Q: What does DFT-LDA give for Ti4AlGe (space group I422) (remark: doubtful: it includes the strain energy of another functional's geometry)?
A: The formation enthalpy is -0.41 eV per atom.

Q: What does TPSS give for In3AlAs2P2 (space group P3m1) (remark: doubtful: it includes the strain energy of another functional's geometry)?
A: The formation enthalpy is -0.25 eV per atom.

Task: estimate the DFT (PBEsol) result for YScInN3 (space group P3m1).
Answer: B_0 185 GPa

Q: What does DFT (PBEsol) give for YNbO4 (space group P2/c) (-2.4% uniaxial strain along [100])?
A: The V/N is 11.9 A^3/atom.
In experiments on unstrained YNbO4 (C2/c), the volume is 12.36 Å³/atom (diffraction).